Simulation summary

[GFN1-xTB (tight binding)] InGa2P3 (space group Imm2), +2% biaxial strain in the (001) plane: strain energy = 5.658 meV atom⁻¹, ⟨σ∥⟩ (tension positive) = 1.906 GPa
[GGA-PBEsol] In2AlGaN4 (space group Cm), -0.5% biaxial strain in the (100) plane: calculated E_gap = 0.9 eV
[GGA-PBE] Pt5HgP (space group P4/mmm): volume = 16 A^3/atom
[r²SCAN+rVV10] NiAs-type AlP (space group P63/mmc), at 2 GPa, started as NiAs type: volume = 16 A^3/atom
[GGA-PBE] Cs2MnS2 (space group Ibam): calculated E_gap = 1.3 eV
[AM05] ordered PbSe0.5Te0.5 (space group R-3m), at 0.5 GPa: volume = 31 A^3/atom
[HSE06@PBE] rutile GeO2, -1.5% biaxial strain in the (001) plane: calculated E_gap = 3.1 eV [experiment: unstrained GeO2 (rutile, P42/mnm): band gap = 4.68 eV (10 K, optical absorption)]
[MACE-MPA-0 (machine-learned potential)] HgZnS2 (space group P3m1) (remark: without LO-TO splitting): ω_max(Γ) = 301 1/cm
[r²SCAN+D4] zinc blende GaP: K0 = 93 GPa [experiment: bulk modulus = 88.7 GPa (zincblende)]
[r²SCAN] cubic perovskite YAlO3 (space group Pm-3m): E_f = -3.6 eV atom⁻¹ [experiment: YAlO3 (perovskite, Pnma): formation enthalpy = -1813.4 kJ/mol (298 K)]
[LDA] Ga3AlO6 (space group R3): calculated E_gap = 3.4 eV [experiment: Al0.5Ga1.5O3 (alloy, monoclinic beta, C2/m): band gap = 5.15 eV (film, XPS energy loss onset)]
[GGA-PBEsol] GaAlB2P4 (space group Pmm2): E_f = 0.3 eV atom⁻¹
[PBE+D3] SiS2-type BeBr2: hole eff. mass (directional harmonic avg.) = 2.546 m0
[GGA-PBE] B2 ScAg (space group Pm-3m): mean density of states in a window of roughly ±0.2 eV centred on EF = 0.851 states/eV per atom, mean magnitude of the group velocity on the Fermi surface = 4.344 10⁵ m/s, ħω_p (directional average) = 4.810 eV, direction-averaged ρλ = 10.76 10⁻¹⁶ Ω m²
[GGA-PBEsol] FePd (space group R-3m): unit-cell edge length a = 2.675 Å, c lattice constant = 12.87 Å, ρ_calc = 10.14 g/cm3, ⟨dNN⟩ = 2.642 Å
[GFN1-xTB (tight binding)] PbSi3C2Ge2 (space group Pm): volume = 18 A^3/atom
[r²SCAN] ordered Ti0.75Zr0.25Si2 (space group Cm): E_f = -0.6 eV atom⁻¹
[r²SCAN] ordered Ga0.5Al0.5As (space group Cm), +2% biaxial strain in the (001) plane: unit-cell edge length a = 15.19 Å, cell parameter along the b axis = 4.080 Å, c lattice constant = 9.432 Å, ρ_calc = 4.374 g/cm3, ⟨dNN⟩ = 2.463 Å, minimum first-shell coordination distance d_min of Al = 2.457 Å
[PET-OMat-S (machine-learned potential)] YCoPb5 (space group P4/mmm): K0 = 50 GPa
[GGA-PBEsol] CdHgTe2 (space group P3m1), -2% biaxial strain in the (0001) plane (remark: without LO-TO splitting): ω_max(Γ) = 149 1/cm
[GGA-PBE] AuCuIn (space group Cmcm), -2% biaxial strain in the (001) plane: mean density of states in a window of roughly ±0.2 eV centred on EF = 0.274 states/eV per atom, strain energy = 5.954 meV atom⁻¹, ⟨σ∥⟩ (tension positive) = -2.638 GPa
[PET-MAD-S 1.6+D3(BJ) (machine-learned potential)] GaSe (space group P-6m2): K0 = 32 GPa [experiment: bulk modulus = 35.5 GPa (synchrotron X-ray diffraction in a diamond anvil cell)]
[r²SCAN] fluorite-type PtGa2 (space group Fm-3m): ρ_calc = 10.63 g/cm3, ⟨dNN⟩ = 2.570 Å, unit-cell edge length a = 5.934 Å, average distance from the Ga site to its 4 nearest neighbors = 2.570 Å [experiment: a = 5.92 Å (fluorite, 298 K)]
[LDA] Pb2RuNbO6 (space group I4/m) (remark: doubtful: it includes the strain energy of another functional's geometry): E_f = -1.9 eV atom⁻¹
[r²SCAN] GeSc2Se2Te2 (space group I-4m2): E_f = -1.1 eV atom⁻¹
[PBE+D3(BJ)] MoSTe (space group R3m): unit-cell edge length a = 3.328 Å, c lattice constant = 19.13 Å, ρ_calc = 6.942 g/cm3, ⟨dNN⟩ = 2.516 Å
[r²SCAN] Hf3ZrO8 (space group P-42m), -0.75% biaxial strain in the (001) plane: unit-cell edge length a = 5.029 Å, c lattice constant = 5.227 Å, ρ_calc = 9.479 g/cm3, ⟨dNN⟩ = 2.052 Å, minimum first-shell coordination distance d_min of Zr = 2.068 Å, d_max from Zr to its first coordination shell = 2.068 Å
[revPBE+D3(BJ)] In6Se7 (space group P21/m), at 6 GPa: mean density of states in a window of roughly ±0.4 eV centred on EF = 0.148 states/eV per atom
[EAM (force field)] CoAg2Cu (space group R3m): volume = 15 A^3/atom
[PET-OMat-S (machine-learned potential)] NiRh2Al5 (space group Pmm2): lowest Γ-point phonon frequency excluding acoustic modes (imaginary reported as negative) = 70.94 1/cm
[mBJ] LaBi5Al2O12 (space group Cm): conduction-band effective mass = 0.86 m0
[PW91] ZnTlAlO4 (space group R3m): conduction-band effective mass = 0.20 m0